Task: estimate the RPBE result for MgBi2TiO6 (space group R3) (-0.8% biaxial strain in the (0001) plane).
Answer: calculated band gap 2.70 eV

Q: What does revPBE give for ordered Ge0.5Si0.5O2 (space group Cmmm) (-1% biaxial strain in the (100) plane)?
A: The calculated band gap is 3.43 eV.

Task: estimate the GLLB-SC result for ordered PbZr0.5Hf0.5O3 (space group P4/mmm) (at 3 GPa).
Answer: calculated band gap 4.65 eV

Q: What does optB88-vdW give for ZrNb2IrSi4 (space group Pm)?
A: The calculated band gap is 0.00 eV.

Task: estimate the HSE06 result for βII-Li3VO4 (at 12 GPa).
Answer: calculated band gap 4.51 eV
In experiments on Li3VO4 (Pmn21) at ambient pressure, the optical gap is 3.87 eV (single crystal, UV-visible transmission edge).

Task: estimate the PBEsol result for PtNiSi2 (space group Pmn21) (at 12 GPa).
Answer: calculated band gap 0.00 eV

Q: What does PBEsol give for Ni8In3Bi (space group P-6m2)?
A: The calculated band gap is 0.00 eV.

Q: What does GW (G0W0 from PBE) give for BiIn2GaO6 (space group R3)?
A: The calculated band gap is 2.72 eV.

Q: What does PBEsol give for ordered W0.5Mo0.5N (space group Pmm2) (-3% biaxial strain in the (100) plane)?
A: The calculated band gap is 0.00 eV.

Q: What does PBE+rVV10L give for TiSnSe4 (space group P-3m1) (+1% biaxial strain in the (0001) plane)?
A: The calculated band gap is 0.00 eV.

Task: estimate the PBE result for stannite Cu2HgSiTe4 (space group I-42m) (remark: doubtful: the gap is so narrow that the bands may be crossed or inverted).
Answer: calculated band gap 0.08 eV

Task: estimate the PBE result for Sc2AlInN4 (space group C2).
Answer: calculated band gap 1.62 eV

Q: What does PW91 give for BeY3PS4 (space group P-43m) (-1.5% biaxial strain in the (001) plane)?
A: The calculated band gap is 1.59 eV.

Task: estimate the PBE result for Ti2Ru3Al3 (space group P-4m2) (-0.8% biaxial strain in the (100) plane).
Answer: calculated band gap 0.00 eV

Q: What does PBE give for CrRe (space group Pm-3m) (at 16 GPa)?
A: The calculated band gap is 0.00 eV.

Task: estimate the PBEsol result for PtBi2 (space group P-3m1) (started as C2/m).
Answer: calculated band gap 0.00 eV
As measured, PtBi2 (β, Pa-3) has a band gap of 0 eV (a metal, no gap).